Q: What does rVV10 give for AsFMo [#160] (uniaxial [1-100] strain of +1.5%)?
A: The mean atomic volume is 16.9 Å³ per atom.

Q: What does TPSS give for CuIPZn [#25] (at a pressure of 1 GPa)?
A: The computed band gap is 0.00 eV.

Task: estimate the PBE result for a sheet of SnO.
Answer: electron affinity 2.05 eV

Q: What does PBEsol give for MgO4Pb3 [#123] (remark: doubtful: the cell is unstable against strain in DFT)?
A: The elastic stiffness c11 is 157.4 GPa, the elastic stiffness c12 is 67.27 GPa, the elastic stiffness c13 is 31.81 GPa, the elastic stiffness c33 is 22.69 GPa and the elastic stiffness c44 is -9.14 GPa.

Q: What does PBE give for ordered Hf0.25Zr0.5Ti0.25O2 [#8] (at a pressure of 12 GPa)?
A: The computed band gap is 2.90 eV.

Q: What does PET-OMat-S (machine-learned potential) give for Ni3PtSi4 [#99]?
A: The mean atomic volume is 12.5 Å³ per atom.

Task: estimate the PBE result for ordered PbZr0.6Ti0.4O3 [#160] (+2.4% equibiaxial strain in (0001), other strain components zero).
Answer: average electron effective mass 1.23 mₑ

Measurements on Cs2SnAs2 (Ibam) find a = 7.733, b = 14.657, c = 6.953 Å (diffraction, on the paper's own axes).
Q: What does r2SCAN give for Cs2SnAs2 [Ibam]?
A: The a-axis lattice constant is 7.817 angstrom, the length of lattice vector b is 14.86 angstrom, the c-axis lattice parameter is 6.994 angstrom, the density ρ is 4.370 g/cm³ and the mean nearest-neighbour distance is 3.107 angstrom.

Q: What does LDA give for N3Sc2Y [#139]?
A: The D(E) averaged from about 0.2 eV below to about 0.2 eV above EF is 0.027 states/eV per atom.

Q: What does r2SCAN+rVV10 give for ordered W0.75Mo0.25S2 [#187]?
A: The mean atomic volume is 18.1 Å³ per atom.

Task: estimate the r2SCAN+D3(BJ) result for ordered Sb2Se1.5Te1.5 [#2].
Answer: mean atomic volume 29.9 Å³ per atom

Q: What does PET-OMat-S+D3(BJ) (machine-learned potential) give for ordered Ba0.75Sr0.25O [#221] (+2.25% [110]/[001] shear strain)?
A: The E(ε) − E(0) is 1.227 meV/atom and the shearing stress is 0.832 GPa.